Computed values

## Ga2O3 (gallium sesquioxide) [Pbcn], ε_biax = +2.4% in the (001) plane
HSE06@PBE results
calculated minimum direct band gap: 3.692 eV
experimental value: unstrained Ga2O3 (β, C2/m): smallest direct gap = 4.9 eV (ARPES)

## Al3AsSb2 [P3m1], using the Ga3AsSb2 cell parameters
DFT-LDA results
calculated minimum direct band gap: 0.588 eV

## TiSnS3Se [P3m1]
PBE+D3(BJ) results
remark: doubtful: the gap is so narrow that the bands may be crossed or inverted
calculated minimum direct band gap: 0.197 eV

## InGaS3 [R3c], ε_biax = +3% in the (0001) plane
GW (G0W0 from PBEsol) results
calculated minimum direct band gap: 0.713 eV
experimental value: unstrained InGaS3 (P61): band gap = 2.73 eV (imaging spectroscopic ellipsometry)

## ordered Hf0.5Zr0.5S2 [P-3m1], ε_[1-100] = -3%, uniaxial
GLLB-SC results
calculated minimum direct band gap: 2.274 eV

## Zr2PtNiSn2 [R3m], ε_[1-100] = +1.5%, uniaxial
GGA-PBE results
calculated minimum direct band gap: 0.994 eV

## BN (boron nitride) [F-43m], ε_biax = -1.6% in the (001) plane
GW (G0W0 from PBE) results
calculated minimum direct band gap: 10.99 eV
experimental value: BN (hexagonal (layered), P63/mmc): smallest direct gap = 6.42 eV (film, 300 K, photocurrent excitation spectroscopy)

## La3ScO6 [Pm]
vdW-DF results
calculated minimum direct band gap: 3.923 eV

## YOBr (yttrium oxide bromide), freestanding sheet
HSE results
calculated minimum direct band gap: 6.092 eV

## β-cristobalite silicon(IV) oxide [Fd-3m]
GW (G0W0 from PBE) results
calculated minimum direct band gap: 8.493 eV
experimental value: SiO2 (P42/mnm): optical gap = 8.75 eV (single crystal, 290 K, optical absorption threshold)

## LiBaAs [P-6m2], ε_biax = -1.2% in the (0001) plane
HSE results
calculated minimum direct band gap: 1.220 eV

## PbSiO4 [I-4m2]
PBE0@PBE results
calculated minimum direct band gap: 2.931 eV

## ordered MoS1.75Se0.25 [Pm], ε_[010] = +2.25%, uniaxial
HSE06@PBE results
calculated minimum direct band gap: 1.851 eV

## GeSnO2 [Cmc21], on the lattice of CdSnO2
DFT-LDA results
calculated minimum direct band gap: 1.706 eV

## Ga6NP5 [C222]
HSE06@PBE results
calculated minimum direct band gap: 1.501 eV

## zinc-blende aluminium arsenide [F-43m], ε_[001] = +4.5%, uniaxial
GW (G0W0 from PBE) results
calculated minimum direct band gap: 2.415 eV
experimental value: unstrained AlAs (zincblende, F-43m): smallest direct gap = 2.95 eV (300 K)

## SnSi4C5 [P3m1], +1% uniaxial strain along [1-100]
GFN1-xTB (tight binding) results
calculated minimum direct band gap: 2.466 eV

## Pb3F5Cl [Cmc21], P = 4.5 GPa
rSCAN results
calculated minimum direct band gap: 4.336 eV

## GaBN2 [P-62m]
HSE06@PBE results
calculated minimum direct band gap: 3.636 eV

## cubic perovskite CsCaCl3 [Pm-3m], -3% biaxial strain in the (110) plane
r2SCAN+rVV10 results
calculated minimum direct band gap: 6.103 eV

## wurtzite copper monochloride [P63mc], uniaxially strained by +1.6% along [1-100], zero transverse strain
revPBE results
calculated minimum direct band gap: 0.944 eV
experimental value: unstrained CuCl (sphalerite, F-43m): band gap = 3.4 eV (4.2 K, direct)

## AgP2 (silver diphosphide) [P21/c], ε_biax = +1% in the (001) plane
GGA-PBEsol results
calculated minimum direct band gap: 0.586 eV

## GaAlO3 [R-3c], using the InAlO3 cell parameters
HSE06@PBE results
calculated minimum direct band gap: 3.674 eV
experimental value: GaAlO3 (alloy, R-3c): band gap = 6.45 eV (film, XPS energy-loss onset)

## ordered In0.25Al0.75P0.5As0.5 [Pmm2], ε_biax = +3% in the (010) plane
WC results
calculated minimum direct band gap: 1.072 eV

## MgTe [Fm-3m], +1.5% biaxial strain in the (001) plane
HSE06@PBE results
calculated minimum direct band gap: 2.944 eV
experimental value: unstrained MgTe (zincblende, F-43m): band gap = 3.4 eV (direct, low temperature)

## MgGaAlO4 [Imma], ε_[100] = -2.4%, uniaxial
PBE0@PBE results
calculated minimum direct band gap: 6.587 eV

## Mg2TiSiO6 [R3], +3% uniaxial strain along [0001]
PBE0 results
calculated minimum direct band gap: 5.925 eV

## TlAlSe2 [I4/mcm]
GGA-PBE results
calculated minimum direct band gap: 0.448 eV

## KLaO2 [R-3m]
GW (G0W0 from PBE) results
calculated minimum direct band gap: 5.266 eV

## Mg3P2 (trimagnesium diphosphide) [Pn-3m], ε_biax = +1.5% in the (111) plane
HSE06@PBE results
calculated minimum direct band gap: 1.774 eV
experimental value: unstrained Mg3P2 (Ia-3): band gap = 1.6 eV (approximate value)

## YInTe2Cl2, freestanding sheet, strained +2.4% along both in-plane axes
HSE results
calculated minimum direct band gap: 2.734 eV

## BaCaTi2O6 [P4/mmm], +1.5% biaxial strain in the (001) plane, other dimensions held
HSE06+D3(BJ) results
calculated minimum direct band gap: 3.484 eV